Compound  Space group  System  Theory  Remark  Volume per atom [Å³/atom]  experiment
hexagonal LaY2  P-6m2  +1.2% uniaxial strain along [11-20]  PBE  -  34.5  -
CdSeO4  Cmcm  +0.75% uniaxial strain along [100]  r2SCAN  -  14.3  -
HfZr2Se6  P-3m1  -  MACE-MPA-0 (machine-learned potential)  doubtful: it relaxed to a cell whose proportions differ from the given one's by over 8%  23.6  -
monoclinic ordered Ga1.5Al1.5Sb1.5As0.5Bi  Cm  -  PET-MAD-S 1.6 (machine-learned potential)  -  28.9  -
Fe7Co5Ni2  P2/m  -1% uniaxial strain along [001]  EAM (force field)  -  11.4  -
δ′-LiAl3  Pm-3m  -  PET-OMat-S (machine-learned potential)  -  16.3  -
hexagonal ScPbPCl2  P-6m2  -  rVV10  -  34.2  -
trirutile Fe2TeO6  -  -  PBE+U  -  11.2  volume 10.69 Å³/atom (diffraction)
tetragonal LaBiAl2O6  P4/nbm  -  PBEsol  -  10.7  -
hexagonal VReSe4  P-6m2  -  PBE+D3(BJ)  -  19.0  -
cubic perovskite BaZrO3  -  at 6 GPa  PBEsol  -  14.2  BaZrO3 (Pm-3m) at ambient pressure: volume 14.73 Å³/atom (diffraction)
rhombohedral Nd4Fe3B6  R-3m  -  PBE  -  14.7  -
FeSO4  Pnma  -  PBEsol  -  11.6  volume 11.81 Å³/atom (293 K, diffraction)
orthorhombic ordered Ta0.5Nb0.5WSe4  Pmm2  -1.2% biaxial strain in the (010) plane  PBE+D3(BJ)  -  20.1  -
cubic CuAu3  Pm-3m  -  PBEsol  -  15.7  volume 15.58 Å³/atom (diffraction)
pyrite FeS2  Pa-3  -  PBEsol  -  12.6  volume 13.25 Å³/atom (diffraction)